First-principles data

Crystal & Symmetry & Functional & Result & observed \\
\hline
Sr$_{2}$Ca$_{2}$InSb & P2$_{1}$/m & r²SCAN+rVV10 & ρ 3.91 g/cm³; formation energy with respect to competing phases 2 meV atom⁻¹; cohesive energy (E$_{coh}$) 3.08 eV atom⁻¹ & - \\
monoclinic BaBiO$_{3}$ & C2/m & HSE & magnetic moment per atom 0.00 Bohr magnetons per atom & - \\
Na$_{5}$Li$_{4}$Ta$_{3}$S$_{12}$ & Pmn2$_{1}$ & r²SCAN & maximum thickness-extensional electromechanical coupling k_t² 18.8 %; maximum longitudinal piezoelectric strain coefficient 73.4 pC/N; largest e$_{33}$ over all crystal orientations 0.61 C/m2; max. clamped-film piezoelectric constant e31,f 0.86 C/m2; maximum piezoelectric voltage constant g$_{33}$ 589.3 mV m/N; maximum piezoelectric energy-harvesting FOM (e$_{31}$,f)²/(ε_0ε_r) 9.0 GPa & - \\
Rb$_{2}$Cd$_{3}$InAs$_{4}$ & Cm & r²SCAN+rVV10 & formation enthalpy -0.42 eV atom⁻¹ & - \\
RhCu7Be8 & Pm-3m & r²SCAN & cell volume per atom 9.7 Å³/atom & - \\
Heusler ScNi$_{2}$Sn & Fm-3m & r²SCAN & flat-surface solar absorptance 48 %; −Re(ε)/Im(ε) at a wavelength of 800 nm 0.00; reflectance at 800 nm 52 %; light transmittance τ$_{v}$ of a layer of thickness 10 nm under daylight illumination 38 % & - \\
Cs$_{3}$Sn$_{2}$Br$_{9}$ & P-3m1 & r²SCAN+rVV10 & theoretical E$_{gap}$ 0.60 eV & - \\
rock-salt CsCl & Fm-3m & r²SCAN & cell volume per atom 43.0 Å³/atom & volume = 43.24 Å³/atom (diffraction) \\
YCuSi & P-6m2 & r²SCAN & ρ$_{ph}$(300 K) along the best-conducting direction (r2SCAN) 21.49 μΩ cm; ρ$_{max}$/ρ$_{min}$ over crystal directions in r2SCAN 1.59; ρ$_{ph}$(77 K) from Ziman's formula with r2SCAN 3.45 μΩ cm; r2SCAN phonon-limited TCR at 300 K 0.37 % per K; Drude momentum relaxation time at T = 300 K calculated with r²SCAN 10.5 fs; r2SCAN plasma frequency 4.35 eV & - \\
NaAuS$_{2}$ & Amm2 & r²SCAN & cell volume per atom 23.2 Å³/atom & - \\
As$_{4}$S$_{4}$ & I-42m & r²SCAN+D4 & theoretical direct band gap 2.17 eV & - \\
Sr2AlSn5 & P4/mmm & r²SCAN & flat-surface solar absorptance 19 %; −Re(ε)/Im(ε) at a wavelength of 532 nm 1.54; reflectance at 532 nm 80 %; light transmittance τ$_{v}$ of a layer of thickness 10 nm under daylight illumination 18 %; 532 nm reflectivity contrast between light polarizations 5 points & - \\
monoclinic ZnSiO$_{3}$ pyroxene & - & r²SCAN & Γ$_{4ph}$/Γ$_{total}$ of heat-carrying phonons at 300 K (r2SCAN, BTE) 18 % & - \\
CdI$_{2}$ & P4$_{2}$/nmc & HSE & theoretical direct band gap 3.08 eV & CdI2 (P63mc): smallest direct gap = 3.8 eV (at an unstated temperature, by optical reflectivity, on a single crystal) \\
OF$_{2}$ & Pnma & HSE & theoretical direct band gap 5.53 eV & - \\
NaPt$_{3}$O$_{4}$ & Pm-3n & anisotropic Eliashberg theory in r²SCAN & Tc within anisotropic Migdal-Eliashberg theory at the r2SCAN level 0.0 K & - \\